| Crystal | Space group | System | observed | Method | Remark | ω_max(Γ) [cm-1] |
|---|---|---|---|---|---|---|
| ScAlN2 | P4/mmm | - | - | AM05 | without LO-TO splitting | 635 |
| PtSSe | - | sheet | - | SevenNet-0 (machine-learned potential) | without LO-TO splitting | 267 |
| tetragonal C2Co6GeZn | P4/mmm, #123 | - | - | LDA | without LO-TO splitting | 821 |
| CsBr | Fm-3m | on the lattice of CsCl | unstrained CsBr (Pm-3m): highest zone-centre phonon 76.39 cm⁻¹ (measured phonon dispersion) | LDA | without LO-TO splitting | 115 |
| tetragonal Ca2F6Sr | I4/mmm, #139 | biaxial ε_∥ = +1%, (001) plane | - | PBE | without LO-TO splitting | 384 |
| Cu3Au-type MnPt3 | - | - | - | PET-OMat-S (machine-learned potential) | without LO-TO splitting | 196 |
| Pb4SSeTe2 | Pmm2 | - | - | PBE | without LO-TO splitting | 160 |
| breithauptite (NiSb) | P63/mmc | +2% biaxial strain in the (0001) plane, other dimensions held | - | PBEsol | without LO-TO splitting | 252 |
| rock salt hafnium(IV) carbide | - | - | - | AM05 | without LO-TO splitting | 454 |
| sphalerite (zinc monosulfide) | - | [111] axis strained uniaxially by -2% | unstrained ZnS (F-43m): highest zone-centre phonon 277.5 cm⁻¹ (16 K, Raman scattering) | Stillinger-Weber (force field) | without LO-TO splitting | 476 |
| cubic Cu4HN | P-43m, #215 | under biaxial strain of +2.4% in the (001) plane, other dimensions fixed | - | PBEsol | without LO-TO splitting | 1278 |
| orthorhombic AlGaSe3 | Imma, #74 | - | - | PET-OMat-S (machine-learned potential) | without LO-TO splitting | 345 |
| orthorhombic Al2AsGaSb2 | Imm2, #44 | - | - | PET-OMat-S (machine-learned potential) | without LO-TO splitting | 335 |
| molybdenum(IV) selenide | - | two-dimensional crystal | - | PET-OMat-S (machine-learned potential) | without LO-TO splitting | 346 |
| monoclinic Mo3O12W | Pm, #6 | biaxial ε_∥ = -1.2%, (001) plane | - | r2SCAN+rVV10 | without LO-TO splitting | 1066 |
| NaCl-type indium monoarsenide | - | biaxial ε_∥ = +0.8%, (111) plane | unstrained InAs (F-43m): highest zone-centre phonon 214.8 cm⁻¹ | GFN1-xTB (tight binding) | without LO-TO splitting | 211 |